Relaxed structures from a DFT study of Pd on Zr's site in HfZrO4 (Cmmm)

They can include metastable forms and reference structures, such as a clean host or a free molecule. Learned potentials proposed many of the starting structures, and made any amorphous part.

A periodic cell (Hf12O48PdZr11, charge -2, atomic moments summing to 1.9 μB), relaxed in r2SCAN with forces of up to 0.27 eV/Å left:
72
Lattice="6.855 -6.8707 0 -6.855 -6.8707 0 0 0 -9.7154" pbc="T T T"
Hf -3.428 -10.272 -9.701
Hf -6.839 -6.872 -9.714
Hf -3.428 -3.472 -9.701
O -0.019 -12.414 -8.1
Zr 0.002 -10.307 -8.1
O -3.426 -9.038 -8.1
O 3.429 -8.978 -8.1
O 0.023 -8.201 -8.099
Pd -3.426 -6.872 -8.1
Zr 3.429 -6.872 -8.1
O 0.023 -5.543 -8.099
O 3.429 -4.766 -8.1
O -3.426 -4.706 -8.1
Zr 0.002 -3.437 -8.1
O -0.019 -1.33 -8.1
Hf -3.424 -10.271 -6.499
O -1.337 -10.305 -6.477
O 1.343 -10.311 -6.478
Hf -6.838 -6.872 -6.478
Hf -0.012 -6.872 -6.486
O 2.093 -6.872 -6.479
O 4.766 -6.872 -6.478
Hf -3.424 -3.473 -6.499
O -1.337 -3.44 -6.477
O 1.343 -3.433 -6.478
O -4.848 -6.872 -6.371
O -2.002 -6.872 -6.368
O -0.036 -12.411 -4.851
Zr 0.004 -10.307 -4.86
O -3.428 -8.997 -4.854
O 3.427 -8.983 -4.857
O 0.043 -8.205 -4.852
Zr -3.427 -6.872 -4.914
Zr 3.427 -6.872 -4.861
O 0.043 -5.539 -4.852
O 3.427 -4.762 -4.857
O -3.428 -4.747 -4.854
Zr 0.004 -3.437 -4.86
O -0.036 -1.333 -4.851
O -1.344 -10.29 -3.243
O 1.347 -10.324 -3.24
Hf 3.429 -10.298 -3.242
Hf -6.831 -6.872 -3.238
O -4.786 -6.872 -3.241
O -2.066 -6.872 -3.242
Hf -0.02 -6.872 -3.246
O 2.083 -6.872 -3.24
O 4.775 -6.872 -3.244
O -1.343 -3.454 -3.243
O 1.347 -3.42 -3.24
Hf 3.429 -3.446 -3.242
O -0.04 -12.41 -1.632
Zr -0.001 -10.308 -1.623
O -3.424 -8.997 -1.63
O 3.431 -8.982 -1.627
O 0.039 -8.203 -1.633
Zr -3.424 -6.872 -1.569
Zr 3.431 -6.872 -1.622
O 0.039 -5.54 -1.633
O 3.43 -4.762 -1.627
O -3.424 -4.747 -1.63
Zr -0.001 -3.436 -1.623
O -0.04 -1.335 -1.632
O -4.85 -6.872 -0.117
O -2.004 -6.872 -0.113
O -1.339 -10.305 -0.005
O 1.34 -10.311 -0.007
Hf -0.013 -6.872 -0.006
O 2.092 -6.872 -0.006
O 4.765 -6.872 -0.004
O -1.34 -3.44 -0.005
O 1.34 -3.433 -0.007

A periodic cell (Hf12O48PdZr11), relaxed in r2SCAN with forces of up to 0.10 eV/Å left:
72
Lattice="6.855 -6.8707 0 -6.855 -6.8707 0 0 0 -9.7154" pbc="T T T"
Hf -3.428 -10.273 -9.705
O -1.346 -10.311 -9.71
O 1.345 -10.32 -9.708
Hf -6.836 -6.876 -9.692
Hf -0.016 -6.877 -9.693
O 2.077 -6.878 -9.701
O 4.778 -6.879 -9.701
Hf -3.428 -3.481 -9.708
O -1.345 -3.447 -9.709
O 1.344 -3.441 -9.709
O -4.745 -6.873 -9.643
O -2.107 -6.879 -9.647
O -0.017 -12.423 -8.087
Zr 0.001 -10.314 -8.088
O 3.427 -9.03 -8.087
O -3.43 -8.916 -8.091
O 0.014 -8.204 -8.089
Pd -3.431 -6.876 -8.088
Zr 3.428 -6.88 -8.087
O 0.012 -5.553 -8.087
O -3.425 -4.845 -8.089
O 3.427 -4.728 -8.084
Zr -0.002 -3.443 -8.088
O -0.013 -1.332 -8.087
Hf -3.428 -10.272 -6.468
O -1.346 -10.31 -6.466
O 1.344 -10.319 -6.467
Hf -6.841 -6.877 -6.482
O -4.75 -6.872 -6.528
O -2.114 -6.884 -6.534
Hf -0.018 -6.879 -6.483
O 2.075 -6.881 -6.474
O 4.776 -6.88 -6.474
Hf -3.428 -3.485 -6.47
O -1.345 -3.447 -6.468
O 1.345 -3.441 -6.466
O 0.024 -12.43 -4.854
Zr 0 -10.313 -4.851
O 3.427 -9 -4.869
O -0.032 -8.197 -4.856
Zr -3.43 -6.879 -4.877
Zr 3.426 -6.879 -4.855
O -0.028 -5.56 -4.856
O 3.427 -4.76 -4.862
Zr -0.002 -3.442 -4.851
O 0.029 -1.326 -4.856
O -3.43 -8.984 -4.835
O -3.427 -4.773 -4.835
O -1.347 -10.332 -3.229
O 1.345 -10.293 -3.23
Hf 3.427 -10.3 -3.231
Hf -6.842 -6.88 -3.229
O -4.764 -6.88 -3.227
O -2.093 -6.88 -3.229
Hf -0.015 -6.879 -3.23
O 2.077 -6.882 -3.229
O 4.776 -6.883 -3.229
O 1.346 -3.462 -3.23
Hf 3.427 -3.458 -3.228
O -1.346 -3.421 -3.23
O 0.024 -12.431 -1.605
Zr 0.001 -10.313 -1.608
O -3.428 -8.986 -1.621
O 3.426 -9 -1.594
O -0.028 -8.196 -1.604
Zr -3.428 -6.877 -1.588
Zr 3.426 -6.877 -1.604
O -0.025 -5.559 -1.606
O -3.426 -4.77 -1.625
O 3.426 -4.76 -1.597
Zr -0.001 -3.443 -1.609
O 0.029 -1.325 -1.602

A periodic cell (Hf12O48PdZr11, charge +2), relaxed in r2SCAN with forces of up to 0.44 eV/Å left:
72
Lattice="6.855 -6.8707 0 -6.855 -6.8707 0 0 0 -9.7154" pbc="T T T"
O -1.384 -10.271 -9.684
O 1.347 -10.275 -9.707
Hf 3.433 -10.289 -9.699
Hf -0.003 -6.852 -9.691
O 4.734 -6.859 -9.699
Hf 6.701 -6.911 -9.688
O -1.346 -3.398 -9.71
O -2.099 -6.757 -9.632
O -4.633 -7.376 -9.507
O -4.042 -8.479 -8.741
O 0.049 -12.421 -8.14
Zr 0.011 -10.291 -8.089
O 3.411 -8.973 -8.068
O 0.02 -8.177 -8.088
Zr 3.356 -6.875 -8.069
Pd -3.371 -6.7 -8.072
O 0.042 -5.533 -8.082
O -3.36 -4.729 -8.06
O 3.416 -4.659 -8.105
Zr 0.006 -3.435 -8.093
O -0.042 -1.32 -8.073
O -4.728 -6.793 -6.561
Hf 0.025 -13.714 -6.489
O -1.385 -10.29 -6.494
O 1.344 -10.297 -6.462
O -2.083 -6.792 -6.526
Hf 0.01 -6.849 -6.477
O 4.785 -6.814 -6.499
O -1.333 -3.414 -6.46
O 1.384 -3.415 -6.481
O 2.107 -6.838 -6.434
Hf -3.419 -3.445 -6.44
Hf 3.422 -3.649 -6.312
O -3.424 -9.013 -4.907
O -0.018 -8.183 -4.872
Zr -3.464 -6.879 -4.93
O 0.021 -5.536 -4.851
Zr 0 -3.417 -4.854
O 0.068 -1.29 -4.86
O 0.038 -12.411 -4.846
Zr -0.001 -10.292 -4.849
O 3.447 -9.013 -4.818
Zr 3.522 -6.964 -4.837
O -3.442 -4.777 -4.841
O 3.438 -4.816 -4.777
O -2.044 -6.882 -3.311
Hf 0.058 -6.868 -3.252
O 2.114 -6.907 -3.25
O -1.348 -10.322 -3.227
O 1.337 -10.283 -3.222
Hf -3.429 -10.243 -3.224
Hf -6.783 -6.856 -3.214
O -4.698 -6.882 -3.204
O 4.818 -6.882 -3.203
Hf -3.437 -3.494 -3.213
O -1.356 -3.441 -3.243
O 1.353 -3.42 -3.23
Zr -3.215 -6.879 -1.704
O 3.425 -4.767 -1.658
Zr -0.004 -10.299 -1.602
O -3.385 -8.974 -1.639
O 3.439 -9.003 -1.611
O -0.053 -8.177 -1.601
Zr 3.407 -6.924 -1.639
O -0.045 -5.558 -1.63
O -3.467 -4.801 -1.566
Zr -0.017 -3.442 -1.622
O 0.035 -1.316 -1.595
O 0.088 -12.435 -1.545
Hf 3.41 -3.534 -0.108
O 2.081 -6.84 -0.007
O 1.338 -3.502 -0.026

A periodic cell (Hf12O48PdZr11, charge -4), relaxed in r2SCAN with forces of up to 0.20 eV/Å left:
72
Lattice="6.855 -6.8707 0 -6.855 -6.8707 0 0 0 -9.7154" pbc="T T T"
O 1.349 -10.325 -9.698
O 2.107 -6.862 -9.703
Hf -3.415 -3.541 -9.663
O 1.353 -3.448 -9.696
O -3.277 -9.104 -8.268
O -0.063 -12.409 -8.117
Zr -0.025 -10.312 -8.1
O 3.445 -8.979 -8.089
O 0.028 -8.207 -8.11
Zr 3.464 -6.883 -8.093
O 0.026 -5.547 -8.096
O 3.44 -4.782 -8.067
O -3.391 -4.686 -8.085
Zr -0.041 -3.445 -8.102
O -0.148 -1.351 -8.134
Pd -4.227 -7.533 -7.454
O 1.321 -10.302 -6.478
O -1.352 -10.243 -6.481
Hf -3.459 -10.118 -6.53
Hf -6.815 -6.876 -6.49
Hf 0.006 -6.885 -6.479
O 2.126 -6.884 -6.478
O 4.792 -6.872 -6.468
Hf -3.446 -3.536 -6.498
O 1.329 -3.459 -6.498
O -1.336 -3.44 -6.46
O -1.882 -6.817 -6.19
O -4.984 -6.226 -6.118
Zr -0.023 -10.323 -4.863
O 3.427 -8.97 -4.851
Zr -3.428 -6.862 -4.943
Zr 3.446 -6.852 -4.865
O 3.438 -4.735 -4.894
Zr 0.001 -3.46 -4.861
O 0.04 -1.338 -4.876
O -0.216 -12.395 -4.798
O -3.391 -8.991 -4.771
O 0.097 -8.223 -4.827
O 0.127 -5.529 -4.826
O -3.293 -4.708 -4.794
O 1.364 -10.36 -3.269
Hf -6.816 -6.87 -3.251
O 2.097 -6.876 -3.252
Hf 3.447 -3.467 -3.258
O -1.325 -10.267 -3.211
O -4.794 -6.867 -3.229
O -2.053 -6.878 -3.226
Hf -0.04 -6.88 -3.245
O 4.773 -6.928 -3.228
Hf -3.402 -3.421 -3.238
O -1.312 -3.426 -3.223
O 1.362 -3.415 -3.249
O -0.043 -12.41 -1.65
O 3.434 -4.814 -1.671
Zr 0.057 -10.31 -1.629
O -3.44 -9.047 -1.627
O 3.422 -8.998 -1.599
O 0.119 -8.218 -1.637
Zr 3.407 -6.928 -1.625
O 0.107 -5.532 -1.648
O -3.441 -4.753 -1.633
Zr 0.045 -3.439 -1.622
O -0.056 -1.345 -1.637
Zr -3.427 -6.908 -1.51
O -1.939 -6.863 -0.227
O -4.887 -6.892 -0.148
O -1.309 -10.361 -0.049
Hf -6.832 -6.873 -0.016
Hf -0.026 -6.865 -0.001
O 4.759 -6.847 -0.029
O -1.327 -3.475 -0.035
Hf 3.455 -3.523 -0.023

A periodic cell (Hf12O48PdZr11, charge -3, atomic moments summing to 1 μB), relaxed in r2SCAN with forces of up to 0.13 eV/Å left:
72
Lattice="6.855 -6.8707 0 -6.855 -6.8707 0 0 0 -9.7154" pbc="T T T"
Hf -3.431 -10.263 -9.694
O -1.341 -10.295 -9.714
Hf -3.431 -3.48 -9.695
O -1.341 -3.449 -9.714
O -0.035 -12.412 -8.105
Zr 0.002 -10.308 -8.099
O -3.426 -9.065 -8.099
O 3.429 -8.969 -8.099
O 0.038 -8.203 -8.094
Pd -3.426 -6.872 -8.102
Zr 3.429 -6.872 -8.099
O 0.038 -5.542 -8.094
O 3.429 -4.775 -8.099
O -3.426 -4.678 -8.1
Zr 0.002 -3.437 -8.099
O -0.035 -1.332 -8.105
Hf -3.421 -10.264 -6.505
O -1.332 -10.292 -6.471
O 1.344 -10.319 -6.485
Hf -6.827 -6.872 -6.479
Hf 0.026 -6.872 -6.472
O 2.122 -6.872 -6.474
O 4.772 -6.872 -6.48
Hf -3.421 -3.48 -6.504
O -1.332 -3.452 -6.472
O 1.344 -3.425 -6.485
O -4.871 -6.872 -6.341
O -1.865 -6.872 -6.121
Zr 0.017 -10.303 -4.858
O -3.447 -9.006 -4.853
O 3.432 -8.982 -4.854
Zr -3.435 -6.872 -4.93
Zr 3.443 -6.872 -4.856
O 3.432 -4.762 -4.854
O -3.447 -4.738 -4.853
Zr 0.017 -3.441 -4.858
O -0.056 -12.406 -4.849
O 0.138 -8.223 -4.827
O 0.138 -5.521 -4.827
O -0.056 -1.338 -4.849
O -1.344 -10.264 -3.257
O -1.344 -3.48 -3.257
O 1.347 -10.351 -3.227
Hf 3.429 -10.301 -3.243
Hf -6.82 -6.872 -3.237
O -4.794 -6.872 -3.25
O -2.057 -6.872 -3.234
Hf -0.031 -6.872 -3.247
O 2.093 -6.872 -3.238
O 4.766 -6.872 -3.245
O 1.347 -3.393 -3.227
Hf 3.429 -3.443 -3.243
O -0.135 -12.392 -1.657
O -0.135 -1.352 -1.657
Zr -0.014 -10.313 -1.626
O -3.405 -9.007 -1.631
O 3.426 -8.983 -1.63
O 0.06 -8.209 -1.635
Zr -3.417 -6.872 -1.554
Zr 3.415 -6.872 -1.627
O 0.059 -5.535 -1.635
O 3.426 -4.761 -1.629
O -3.405 -4.737 -1.631
Zr -0.014 -3.431 -1.626
O -4.987 -6.872 -0.364
O -1.98 -6.872 -0.144
O 1.335 -10.322 -0.013
Hf -0.023 -6.872 -0.005
O 2.087 -6.872 -0.003
O 4.736 -6.872 -0.009
Hf 6.832 -6.872 -0.011
O 1.335 -3.422 -0.013

A periodic cell (Hf12O48PdZr11, charge -1, atomic moments summing to 1 μB), relaxed in r2SCAN with forces of up to 0.10 eV/Å left:
72
Lattice="6.855 -6.8707 0 -6.855 -6.8707 0 0 0 -9.7154" pbc="T T T"
Hf -3.43 -10.265 -9.709
O -2.103 -6.872 -9.655
Hf -0.03 -6.872 -9.696
O 2.068 -6.872 -9.713
Hf -3.43 -3.479 -9.709
O -0.016 -12.416 -8.109
Zr 0.002 -10.307 -8.1
O -3.426 -8.966 -8.1
O 3.429 -9.003 -8.1
O 0.019 -8.198 -8.091
Pd -3.426 -6.872 -8.1
Zr 3.429 -6.872 -8.1
O 0.019 -5.546 -8.09
O -3.426 -4.778 -8.1
O 3.429 -4.741 -8.1
Zr 0.002 -3.437 -8.1
O -0.016 -1.328 -8.109
Hf -3.422 -10.265 -6.491
O -1.337 -10.3 -6.473
O 1.348 -10.31 -6.484
Hf -6.822 -6.872 -6.503
O -4.749 -6.872 -6.544
Hf 0.001 -6.872 -6.473
O 2.103 -6.872 -6.48
O 4.79 -6.872 -6.487
Hf -3.422 -3.479 -6.491
O -1.337 -3.445 -6.473
O 1.348 -3.434 -6.484
O -2.006 -6.872 -6.365
O 0.026 -12.421 -4.875
Zr 0.015 -10.304 -4.862
O 3.432 -8.988 -4.87
Zr -3.414 -6.872 -4.899
Zr 3.438 -6.872 -4.866
O 3.432 -4.756 -4.869
Zr 0.015 -3.44 -4.862
O 0.026 -1.323 -4.875
O -3.447 -8.988 -4.849
O 0.041 -8.201 -4.844
O 0.041 -5.543 -4.844
O -3.447 -4.756 -4.85
O -1.344 -10.31 -3.254
Hf -6.835 -6.872 -3.251
O -2.078 -6.872 -3.254
O -1.344 -3.434 -3.254
O 1.347 -10.305 -3.229
Hf 3.429 -10.294 -3.242
O -4.774 -6.872 -3.23
Hf -0.016 -6.872 -3.233
O 2.082 -6.872 -3.238
O 4.777 -6.872 -3.245
Hf 3.429 -3.45 -3.242
O 1.347 -3.439 -3.229
O -0.038 -12.414 -1.64
Zr -0.012 -10.311 -1.621
O -3.405 -8.988 -1.635
O 3.426 -8.988 -1.615
O -0.023 -8.193 -1.609
Zr -3.437 -6.872 -1.584
Zr 3.42 -6.872 -1.618
O -0.022 -5.551 -1.609
O -3.404 -4.756 -1.635
O 3.426 -4.756 -1.615
Zr -0.012 -3.433 -1.621
O -0.038 -1.331 -1.64
O -4.846 -6.872 -0.12
O -1.345 -10.305 0.001
O 1.341 -10.315 -0.011
O 4.755 -6.872 -0.004
O -1.345 -3.439 0.001
O 1.34 -3.429 -0.011
Hf 0.002 -0.001 -0.011

A periodic cell (Hf12O48PdZr11, charge +1, atomic moments summing to 0.9 μB), relaxed in r2SCAN:
72
Lattice="6.855 -6.8707 0 -6.855 -6.8707 0 0 0 -9.7154" pbc="T T T"
Hf -3.428 -10.284 -9.71
O -1.348 -10.311 -9.708
O 1.347 -10.318 -9.709
Hf -0.003 -6.878 -9.691
O 2.077 -6.878 -9.702
O 4.778 -6.879 -9.701
Hf -3.428 -3.472 -9.711
O -1.348 -3.446 -9.708
O 1.347 -3.44 -9.709
Hf 0.008 -0.008 -9.694
O -4.743 -6.879 -9.629
O -2.119 -6.879 -9.623
O -0.012 -12.425 -8.086
Zr -0.001 -10.314 -8.088
O 3.427 -9.03 -8.088
O -3.429 -8.9 -8.088
O 0.011 -8.203 -8.089
Pd -3.426 -6.878 -8.088
Zr 3.427 -6.878 -8.088
O 0.01 -5.554 -8.089
O -3.428 -4.857 -8.088
O 3.427 -4.728 -8.087
Zr -0.001 -3.443 -8.088
O -0.012 -1.332 -8.087
O -4.737 -6.879 -6.553
Hf -3.428 -10.284 -6.465
O -1.348 -10.31 -6.467
O 1.346 -10.317 -6.468
O -2.113 -6.878 -6.544
Hf -0.009 -6.878 -6.482
O 2.075 -6.879 -6.474
O 4.777 -6.879 -6.473
Hf -3.428 -3.473 -6.465
O -1.348 -3.447 -6.467
O 1.346 -3.441 -6.468
Hf 0.001 -0.008 -6.484
O 0.033 -12.432 -4.859
Zr 0 -10.312 -4.851
O 3.427 -8.999 -4.863
O -0.032 -8.196 -4.856
Zr -3.416 -6.878 -4.864
Zr 3.423 -6.879 -4.853
O -0.032 -5.562 -4.856
O 3.427 -4.757 -4.862
Zr 0 -3.446 -4.852
O 0.034 -1.325 -4.859
O -3.432 -8.98 -4.84
O -3.432 -4.777 -4.84
O -1.348 -10.332 -3.231
O 1.347 -10.296 -3.229
Hf 3.427 -10.301 -3.23
Hf -6.845 -6.879 -3.228
O -4.763 -6.879 -3.233
O -2.094 -6.879 -3.226
Hf -0.012 -6.879 -3.23
O 2.076 -6.878 -3.228
O 4.777 -6.879 -3.232
O 1.346 -3.462 -3.229
Hf 3.427 -3.456 -3.229
O -1.348 -3.425 -3.231
O 0.031 -12.432 -1.604
Zr -0.002 -10.316 -1.608
O -3.425 -8.98 -1.619
O 3.426 -8.999 -1.597
O -0.035 -8.196 -1.601
Zr -3.44 -6.878 -1.596
Zr 3.43 -6.878 -1.607
O -0.035 -5.561 -1.601
O -3.425 -4.777 -1.62
O 3.426 -4.758 -1.598
Zr -0.002 -3.441 -1.608
O 0.032 -1.325 -1.604

A periodic cell (Hf24O96PdZr23, charge -2, atomic moments summing to 1.9 μB), relaxed in r2SCAN:
144
Lattice="-13.71 0 0 -6.855 -6.8707 9.7154 -6.855 6.8707 9.7154" pbc="T T T"
Hf -13.698 0 0.004
Hf -6.867 0 0.003
Pd -10.282 0 1.619
Zr -3.427 0 1.619
O -15.803 0 3.241
Hf -13.697 0 3.235
Hf -6.867 0 3.234
O -4.761 0 3.241
O -11.71 0 3.348
O -8.854 0 3.349
Zr -10.283 0 4.769
Zr -13.715 -3.433 4.857
Zr -6.85 -3.433 4.857
O -10.283 -2.123 4.859
O -3.428 -2.117 4.858
O -13.75 -1.331 4.868
O -6.814 -1.332 4.868
Zr -3.428 0 4.851
O -13.75 1.331 4.868
O -6.814 1.332 4.868
O -10.283 2.123 4.859
O -3.427 2.117 4.858
Zr -13.715 3.433 4.857
Zr -6.85 3.433 4.857
Hf -17.137 -3.432 6.494
O -15.055 -3.445 6.483
O -12.365 -3.427 6.471
Hf -10.282 -3.438 6.46
O -8.2 -3.426 6.471
O -5.51 -3.445 6.483
O -15.792 0 6.483
Hf -13.703 0 6.473
O -11.636 0 6.479
O -8.928 0 6.479
Hf -6.862 0 6.472
O -4.772 0 6.483
Hf -17.137 3.432 6.494
O -15.055 3.445 6.483
O -12.364 3.426 6.471
Hf -10.282 3.439 6.46
O -8.2 3.426 6.471
O -5.51 3.445 6.483
O -13.669 -5.54 8.086
O -6.896 -5.539 8.086
O -10.282 -4.754 8.096
O -17.137 -4.748 8.095
Zr -13.705 -3.438 8.097
Zr -6.86 -3.438 8.097
O -17.138 -2.107 8.092
O -10.283 -2.116 8.095
O -13.709 -1.323 8.098
O -6.856 -1.323 8.098
Zr -17.137 0 8.097
Zr -10.282 0 8.058
O -13.709 1.323 8.098
O -6.856 1.323 8.098
O -17.137 2.107 8.092
O -10.282 2.116 8.095
Zr -13.705 3.438 8.097
Zr -6.86 3.438 8.097
O -17.137 4.748 8.095
O -10.283 4.754 8.096
O -13.669 5.54 8.086
O -6.896 5.539 8.086
Hf -17.138 -3.465 9.738
O -19.227 -3.43 9.71
O -15.048 -3.429 9.71
O -12.361 -3.428 9.72
Hf -10.282 -3.435 9.713
O -8.204 -3.428 9.72
O -18.489 0 9.717
O -15.785 0 9.718
Hf -13.706 0 9.714
O -11.626 0 9.712
O -8.939 0 9.712
Hf -6.859 0 9.714
O -19.227 3.429 9.71
O -15.048 3.429 9.71
O -12.361 3.428 9.72
Hf -10.282 3.435 9.713
O -8.204 3.428 9.72
Hf -17.138 3.465 9.738
O -20.589 -5.542 11.335
O -13.686 -5.542 11.335
O -10.282 -4.754 11.335
O -17.137 -4.688 11.334
Zr -20.557 -3.44 11.335
Zr -13.718 -3.44 11.335
O -17.137 -2.097 11.335
O -10.283 -2.111 11.335
O -20.569 -1.323 11.335
O -13.705 -1.323 11.334
Zr -17.137 0 11.335
Zr -10.283 0 11.335
O -20.569 1.323 11.335
O -13.706 1.323 11.334
O -17.137 2.097 11.335
O -10.282 2.111 11.335
Zr -20.557 3.44 11.335
Zr -13.718 3.44 11.335
O -17.137 4.688 11.335
O -10.282 4.754 11.335
O -20.589 5.542 11.335
O -13.685 5.542 11.335
Hf -17.137 -3.465 12.931
O -21.914 -3.428 12.95
O -12.361 -3.428 12.95
O -21.914 3.428 12.95
O -12.361 3.428 12.95
Hf -17.137 3.465 12.931
O -19.227 -3.43 12.96
O -15.048 -3.429 12.96
Hf -10.282 -3.435 12.956
O -22.649 0 12.957
Hf -20.569 0 12.954
O -18.489 0 12.951
O -15.785 0 12.951
Hf -13.706 0 12.955
O -11.626 0 12.957
O -19.227 3.429 12.96
O -15.048 3.43 12.96
Hf -10.282 3.435 12.956
O -17.137 -2.108 14.578
O -10.283 -2.116 14.575
O -20.566 -1.323 14.571
O -13.708 -1.323 14.571
Zr -23.992 0 14.612
Zr -17.137 0 14.573
O -20.566 1.323 14.571
O -13.709 1.323 14.571
O -17.137 2.108 14.578
O -10.282 2.116 14.575
O -22.638 0 16.19
Hf -20.572 0 16.197
O -18.482 0 16.186
O -15.793 0 16.186
Hf -13.702 0 16.197
O -11.636 0 16.19
Zr -17.137 0 17.817
Zr -23.992 0 17.9
O -25.421 0 19.32
O -22.564 -0.001 19.32
O -18.471 0 19.427
O -15.803 0 19.428

A periodic cell (Hf24O96PdZr23), relaxed in r2SCAN:
144
Lattice="-13.71 0 0 -6.855 -6.8707 9.7154 -6.855 6.8707 9.7154" pbc="T T T"
Hf -13.702 0.001 0.014
Hf -6.864 0.001 0.014
O -2.079 0 -0.001
O -11.609 0.003 0.069
O -8.957 0 0.071
Pd -10.284 0.001 1.619
Zr -3.427 0.001 1.619
O -15.789 0 3.238
Hf -13.702 0.001 3.223
O -11.609 0.003 3.167
O -8.955 0.001 3.167
Hf -6.863 0.001 3.224
O -4.776 0.001 3.238
O -13.687 -1.321 4.847
O -6.877 -1.321 4.847
Zr -10.282 0.001 4.806
O -13.688 1.322 4.847
O -6.878 1.322 4.847
O -10.283 -2.107 4.861
O -3.428 -2.112 4.856
Zr -3.428 0.001 4.856
O -10.282 2.108 4.861
O -3.427 2.113 4.856
O -11.623 0.001 6.447
O -8.942 0.001 6.447
Hf -17.138 -3.429 6.477
O -15.056 -3.427 6.475
O -12.364 -3.443 6.478
Hf -10.283 -3.44 6.476
O -8.201 -3.442 6.478
O -5.509 -3.427 6.476
O -15.788 0 6.476
Hf -13.701 0 6.469
Hf -6.864 0.001 6.469
O -4.777 0.001 6.476
Hf -17.138 3.431 6.477
O -15.056 3.429 6.475
O -12.364 3.444 6.478
Hf -10.283 3.441 6.476
O -8.201 3.444 6.478
O -5.509 3.428 6.475
O -13.732 -5.549 8.106
O -6.834 -5.549 8.106
O -17.137 -4.763 8.092
O -10.283 -4.758 8.097
Zr -13.712 -3.433 8.097
Zr -6.853 -3.433 8.097
O -17.138 -2.12 8.109
O -10.283 -2.112 8.09
O -13.707 -1.32 8.091
O -6.858 -1.32 8.091
Zr -17.138 0.001 8.096
Zr -10.283 0.001 8.074
O -13.707 1.321 8.091
O -6.859 1.322 8.091
O -17.137 2.121 8.108
O -10.282 2.113 8.09
Zr -13.712 3.434 8.096
Zr -6.853 3.434 8.097
O -17.138 4.764 8.092
O -10.283 4.759 8.097
O -13.732 5.55 8.106
O -6.832 5.551 8.106
O -11.631 -6.87 9.715
Hf -17.138 -3.469 9.715
O -19.22 -3.435 9.715
O -15.055 -3.434 9.715
O -12.364 -3.431 9.713
Hf -10.283 -3.43 9.714
O -8.201 -3.43 9.713
O -18.483 0.001 9.719
O -15.792 0.001 9.719
Hf -13.704 0.001 9.713
O -11.625 0.001 9.706
O -8.94 0.001 9.707
Hf -6.861 0.001 9.713
O -19.22 3.435 9.715
O -15.055 3.436 9.715
O -12.364 3.432 9.713
Hf -10.283 3.432 9.714
O -8.201 3.432 9.713
Hf -17.138 3.471 9.715
O -20.588 -5.545 11.334
O -13.689 -5.545 11.335
O -17.137 -4.827 11.334
O -10.282 -4.755 11.335
Zr -20.564 -3.433 11.334
Zr -13.711 -3.433 11.334
O -17.138 -2.148 11.334
O -10.283 -2.111 11.334
O -20.568 -1.321 11.334
O -13.706 -1.321 11.334
Zr -17.137 0.001 11.334
Zr -10.283 0.001 11.334
O -20.568 1.322 11.334
O -13.707 1.322 11.334
O -17.137 2.149 11.334
O -10.282 2.112 11.334
Zr -20.564 3.434 11.335
Zr -13.711 3.434 11.335
O -17.138 4.828 11.335
O -10.283 4.756 11.335
O -20.586 5.546 11.334
O -13.688 5.546 11.334
O -18.483 0.001 12.949
O -15.792 0 12.949
Hf -17.138 -3.469 12.953
O -21.911 -3.43 12.955
O -19.22 -3.435 12.954
O -15.055 -3.434 12.954
O -12.364 -3.431 12.955
Hf -10.283 -3.43 12.954
O -22.65 0 12.962
Hf -20.571 0.001 12.956
Hf -13.704 0.001 12.956
O -11.625 0.001 12.962
O -21.911 3.432 12.955
O -19.22 3.435 12.954
O -15.055 3.437 12.954
O -12.364 3.432 12.956
Hf -10.283 3.431 12.954
Hf -17.137 3.47 12.954
Zr -20.563 -3.433 14.572
Zr -13.712 -3.433 14.572
O -23.993 -2.112 14.579
O -17.138 -2.12 14.56
O -20.568 -1.32 14.577
O -13.707 -1.32 14.577
Zr -23.993 0.001 14.595
Zr -17.138 0 14.573
O -20.568 1.322 14.577
O -13.707 1.322 14.577
O -23.992 2.113 14.579
O -17.137 2.121 14.56
Zr -20.563 3.434 14.572
Zr -13.712 3.434 14.572
O -22.652 0 16.222
Hf -20.573 0.001 16.2
O -18.487 0.001 16.193
O -15.788 0 16.193
Hf -13.702 0.001 16.2
O -11.624 0.001 16.222
Zr -17.138 0.001 17.813
Zr -23.993 0.001 17.861
